Calculated properties

- monoclinic Ga3B2As5 in Cm, neutral point defect B_i, 30-atom cell, from the pure elements: LDA (remark: doubtful: it includes the strain energy of another functional's geometry) ΔEf 2.46 eV
- monoclinic ZrHfSe3Te in Pm, point defect In_Zr, 1 in 4: optB88-vdW (remark: doubtful: it includes the strain energy of another functional's geometry) substitutional energy 3.35 eV
- tetragonal Ti2PbBaO6 in I4mm, point defect N_O (next to 2 Ti), 1 in 24: HSE06 theoretical gap between the highest occupied and lowest unoccupied levels 1.773 eV, total magnetization of the cell 1 μ_B, largest local magnetic moment (spin contribution) 0.607 μ_B
- rhombohedral Al4PAs2Sb in R3m, neutral point defect v_As (site 2 of 2), 32-atom cell, from the pure elements: MS2 (remark: doubtful: it includes the strain energy of another functional's geometry) ΔEf 4.07 eV
- monoclinic ordered Hf0.5Zr0.5O2 in P21, (100)-oriented surface, 5.0 Å film: PBE theoretical direct gap Eg,dir 3.512 eV
- tetragonal Ga4Na in I4/mmm: PET-OMAD-S (machine-learned potential) average volume per atom 19.6 Å^3/atom [measured: volume 19.96 Å³/atom (diffraction)]
- monoclinic Mo2Nb2SeS5 in Pm: GFN1-xTB (tight binding) longitudinal acoustic velocity (polycrystalline average) 4.720 km s⁻¹, S-wave velocity of the polycrystalline material 2.772 km s⁻¹, Debye temperature from elastic constants 352.9 K
- orthorhombic ordered Zr0.5Ti0.5Si in Pmn21, (100)-oriented surface, 5.6 Å film: rev-vdW-DF2 E_vac − EF 4.12 eV
- rutile TiO2 in P42/mnm, (001)-oriented surface, 4.4 Å film: PBEsol ionisation energy 5.31 eV [measured: ionisation energy 7.36 eV (single crystal, (001) face, photoelectron spectroscopy)]
- monoclinic Ni2Fe5 in C2/m: MACE-MPA-0 (machine-learned potential) VRH shear modulus G 33.24 GPa, isotropic Young's modulus in the Voigt–Reuss–Hill (VRH) scheme 92.30 GPa, νH 0.388, longitudinal acoustic velocity (polycrystalline average) 4.745 km s⁻¹, S-wave velocity of the polycrystalline material 2.028 km s⁻¹, Debye temperature from elastic constants 301.1 K
- Ge4Si3C in P3m1, Mn substituting for Si (site 1 of 3), 8.33% Mn: PBEsol electronic density of states near the Fermi level (within about 0.4 eV) 0.164 states/eV per atom, spin polarization near the Fermi level 14.58 %, total magnetization of the cell 3.436 μ_B, largest local magnetic moment (spin contribution) 3.082 μ_B
- monoclinic NiCo2Fe2 in C2/m: PBE ΔHf 0.01 eV per atom
- AgSiF6 in P-1: PBE+D3 electronic density of states near the Fermi level (within about 0.2 eV) 0.686 states/eV per atom
- rhombohedral GaInPAs in R3m, (11-20)-oriented surface, 8.1 Å film: r²SCAN conduction band minimum below the vacuum level 3.87 eV
- PbSn in R-3m: PBEsol electronic density of states near the Fermi level (within about 0.2 eV) 0.523 states/eV per atom, average band velocity magnitude at EF 13.29 10⁵ m/s
- tetragonal BiPb in P4/mmm, (110)-oriented surface, 12.5 Å film: PBE (remark: doubtful) electronic density of states near the Fermi level (within about 0.2 eV) 0.598 states/eV per atom